Simulation summary

## monoclinic Al5NPSb3 in Cm
SevenNet-l3i5 (machine-learned potential) results
remark: doubtful: it relaxed to a cell whose proportions differ from the given one's by over 8%
volume per atom: 22.7 Å^3/atom

## monoclinic C4OS5 in Pc, P = 4 GPa
r²SCAN+D3(BJ) results
volume per atom: 15.1 Å^3/atom
observed: C4OS5 (Pc) at ambient pressure: volume 18.66 Å³/atom (294 K, diffraction)

## monoclinic Pb2SnZnS4 in Pm, P = 4 GPa
GGA-PBEsol results
volume per atom: 23.9 Å^3/atom

## rhombohedral Pd2S3 in R-3m
r²SCAN+rVV10 results
volume per atom: 17.3 Å^3/atom

## tetragonal Ta3Co4Al in P4/mmm
EAM (force field) results
volume per atom: 13.7 Å^3/atom

## rhombohedral Zr5In2C3 in R-3m
GGA-PBEsol results
volume per atom: 16.9 Å^3/atom

## trippkeite copper(II) metaarsenite
r²SCAN+D3(BJ) results
volume per atom: 14.4 Å^3/atom
observed: volume 14.65 Å³/atom (diffraction)

## stannite Cu2CdSnTe4, (110)-plane biaxial strain: -2.4%
GGA-PBEsol results
volume per atom: 28.6 Å^3/atom

## cubic CoAu3 in Pm-3m
GGA-PBEsol results
remark: not the ground state
volume per atom: 15.6 Å^3/atom

## cubic CrMn2Co in Fm-3m, (110)-plane biaxial strain: +0.8%
PET-OMat-S (machine-learned potential) results
volume per atom: 12.1 Å^3/atom

## MgMoN2 in P63mc
GGA-PBEsol results
volume per atom: 10.7 Å^3/atom
observed: MgMoN2 (P63/mmc): volume 9.68 Å³/atom (298 K, diffraction)

## NOF in P212121
r²SCAN+D3(BJ) results
remark: doubtful: it relaxed to a cell whose proportions differ from the given one's by over 8%
volume per atom: 14.0 Å^3/atom

## rhombohedral YLuO3 in R-3c
SevenNet-l3i5+D3(BJ) (machine-learned potential) results
volume per atom: 13.8 Å^3/atom

## tetragonal CaTaNbRu3 in I4/mmm
GGA-PBEsol results
volume per atom: 16.8 Å^3/atom

## rock-salt tantalum monocarbide in Fm-3m, +0.8% uniaxial deformation along [110]
r²SCAN results
volume per atom: 11.2 Å^3/atom
observed: unstrained TaC (Fm-3m): volume 11.04 Å³/atom (diffraction)

## C8H7NO2 in P21, at 1 GPa
r²SCAN+D3(BJ) results
volume per atom: 8.6 Å^3/atom
observed: C8H7NO2 (P21) at ambient pressure: volume 9.86 Å³/atom (110 K, diffraction)

## monoclinic C18H16O4S2 in P21/c, P = 2 GPa
HSE06+D3 results
volume per atom: 9.0 Å^3/atom
observed: C18H16O4S2 (P21/c) at ambient pressure: volume 10.39 Å³/atom (293 K, diffraction)

## rhombohedral Mn6NO in R-3
r²SCAN results
remark: not the ground state; doubtful
volume per atom: 9.5 Å^3/atom

## tetragonal MoPt5Cu4 in P4/mmm, (001)-plane biaxial strain: -2%
GGA-PBEsol results
volume per atom: 13.4 Å^3/atom

## B1 neptunium monosulfide
LDA results
volume per atom: 19.3 Å^3/atom

## cubic RuZn7 in Fm-3m, +2% uniaxial deformation along [001]
r²SCAN results
volume per atom: 13.8 Å^3/atom

## orthorhombic Lu2Cu2SrPbS6 in Amm2, +0.75% uniaxial deformation along [100]
MACE-MPA-0 (machine-learned potential) results
volume per atom: 21.3 Å^3/atom

## orthorhombic Sc6S2OSe6 in Imm2, (001)-plane biaxial strain: -1.2%
PET-MAD-S 1.6 (machine-learned potential) results
volume per atom: 31.1 Å^3/atom

## tetragonal Cu3AgIn5 in I-4m2
GGA-PBEsol results
volume per atom: 19.8 Å^3/atom

## tetragonal K3In2Br5 in I4/mmm
GGA-PBEsol results
volume per atom: 34.7 Å^3/atom

## cubic Cr4SnS8 in F-43m, parallel (FM) spin order
r²SCAN results
volume per atom: 20.0 Å^3/atom

## orthorhombic V4CrMo in Cmmm
HISS results
volume per atom: 13.0 Å^3/atom

## cubic NaAg2AlF6 in Fm-3m, P = 4.5 GPa
HSE results
volume per atom: 12.0 Å^3/atom

## orthorhombic PbGa2Se2Te2 in Cccm
r²SCAN results
volume per atom: 29.9 Å^3/atom

## rhombohedral Sc2V3Rh in R-3m
HSE results
volume per atom: 16.2 Å^3/atom

## V2MoO6 in P-31m
HSE results
volume per atom: 10.1 Å^3/atom

## V3Ag in Pm-3m
PET-OMat-S (machine-learned potential) results
volume per atom: 14.5 Å^3/atom